(001) Ni3In4 surface (C2/m, no. 12), 4.9 Å thin film by DFT (PBEsol) → surface energy 1.09 J/m^2
Ir3Ge (I4/mcm, no. 140) by r2SCAN meta-GGA → V/N 14.3 A^3/atom
infinite-layer SrCuO2, As(Cu) center, site fraction 1/8 by EV93 → average DOS within approximately ±0.4 eV of the Fermi level 0.196 states/eV per atom
pyrite-type PdN2, Al(Pd) center, site fraction 1/16 by r2SCAN meta-GGA → unit-cell edge length a 4.951 Å, mean dopant–neighbour distance over the 6 closest atoms 2.082 Å, lattice volume change on a per-atom basis -4.024 %
MgPbSn4Se6 (P2/m, no. 10), O(i)^0 center, 24-atom simulation cell, with respect to the elemental phases by r2SCAN meta-GGA → ΔEf -1.05 eV
VCoGe (F-43m), As substituting for Ge, 1 in 8 by rev-vdW-DF2 (remark: doubtful: it includes the strain energy of another functional's geometry) → ΔE_sub 0.12 eV
Ta4IrRuAl6 (P-3m1, no. 164) by r2SCAN meta-GGA → average DOS within approximately ±0.4 eV of the Fermi level 0.561 states/eV per atom, energy of mixing ΔE_mix (reference states: Ta2RuAl3 and Ta2IrAl3, both in space group P63/mmc) -0.050 meV/atom
TlGaSe2 (I4/mcm) by DFT (PBEsol) → B0 33 GPa
ZrSnS2Se2 (Cc, no. 9), Al(Sn) center, site fraction 1/4 by r2SCAN meta-GGA → calculated largest eigenvalue gap in the neighborhood of the Fermi level 0.270 eV, calculated highest occupied to lowest unoccupied eigenvalue gap 0.000 eV
InCdBr3 (Pnma, no. 62), Se(Br) center (2-fold site), site fraction 1/24 by r2SCAN meta-GGA → ΔE_sub 1.45 eV
(100) trirutile-type NiSb2O6 surface, 9.3 Å thin film by r2SCAN meta-GGA → maximum spin magnetic moment on a single atom 1.692 μB
Ru4Ir (R-3m, no. 166) by HSE06 hybrid DFT → calculated VBM–CBM gap 0.00 eV
(100) SrRuSb2 surface (P4/nmm, no. 129), 10.9 Å thin film by optB86b-vdW → workfunction 4.12 eV
(010) K2S2O5 surface (P2_1/m, no. 11), 12.3 Å thin film by r2SCAN meta-GGA → calculated lowest direct band-gap energy E_dir 3.584 eV
ZrVCo (Imma, no. 74) by r2SCAN meta-GGA → average nearest-neighbor distance around Zr (CN = 15) 2.967 Å
(001) orthorhombic SrNbO3 surface, 5.7 Å thin film by r2SCAN+D3(BJ)-ATM (remark: doubtful) → average DOS within approximately ±0.2 eV of the Fermi level 0.424 states/eV per atom
(110) CoAgCu4 surface (P4mm, no. 99), 7.3 Å thin film by WC → average DOS within approximately ±0.2 eV of the Fermi level 0.652 states/eV per atom, maximum spin magnetic moment on a single atom 1.817 μB
(010) YO2 surface (C2/m, no. 12), 5.6 Å thin film by HISS → calculated VBM–CBM gap 4.17 eV
YbNiAl (P-62m, no. 189) by DFT (PBEsol) → average DOS within approximately ±0.2 eV of the Fermi level 1.464 states/eV per atom
Sr2ZnGa4Al3 (P-4m2), neutral Sr vacancy, 30-atom cell by WC → average DOS within approximately ±0.4 eV of the Fermi level 0.319 states/eV per atom
orthorhombic YVO3 by DFT (PBEsol) → average DOS within approximately ±0.4 eV of the Fermi level 0.476 states/eV per atom, spin polarisation of the electronic states near the Fermi level 97.00 %, maximum spin magnetic moment on a single atom 1.536 μB; vs experiment: ordered moment = 1.72 μB (low-temperature perovskite phase (below 75 K), single crystal, for V, neutron diffraction magnetic refinement)
(010) Ni2Si surface (Pmmn, no. 59), 3.8 Å thin film by r2SCAN+rVV10 → average DOS within approximately ±0.2 eV of the Fermi level 0.986 states/eV per atom
(0001) Au2AgZn4 surface (R-3m, no. 166), 6.9 Å thin film by r2SCAN meta-GGA → average nearest-neighbor distance ⟨dNN⟩ 2.581 Å, slab thickness d between the centres of the outermost atoms 5.142 Å, minimum interatomic distance 2.571 Å
Cs2Rh2NiS4 (Fmmm), (110) surface, 7.6 Å film by DFT-LDA → workfunction 3.73 eV
(010) Ti2AgAl3 surface (Cmmm, no. 65), 6.2 Å thin film by DFT-LDA → average DOS within approximately ±0.2 eV of the Fermi level 1.076 states/eV per atom
K2NbCl6 (P4/mnc, no. 128), Br(Cl) center (1-fold site), site fraction 1/24 by rMS-RPBEl (remark: doubtful: it includes the strain energy of another functional's geometry) → ΔE_sub 0.41 eV
Y3Cu4Si2Ge2 (Cm, no. 8) by SevenNet-0 (machine-learned potential) → ΔHf -0.66 eV/atom
(10-10) AuCrTe2 surface (R-3m, no. 166), 6.8 Å thin film by HSE06 hybrid DFT (remark: doubtful: it includes the strain energy of another functional's geometry) → surface energy 0.56 J/m^2
RhCo6Ni2Al3 (Fmmm, no. 69) by HSE06 hybrid DFT → maximum spin magnetic moment on a single atom 2.088 μB
delafossite PdCoO2 (R-3m, no. 166), B(Co) center, site fraction 1/7 by HSE06 hybrid DFT → ΔE_sub -0.05 eV
MgY4Te5 (I4/m, no. 87), B(i)^0 center, 30-atom simulation cell, with respect to the elemental phases by r2SCAN meta-GGA → ΔEf 1.19 eV
CuGe2As3 (Cc, no. 9), Si(Ge) center (site 1 of 2), site fraction 1/12 by vdW-DF-cx (remark: doubtful: it includes the strain energy of another functional's geometry) → ΔE_sub -0.03 eV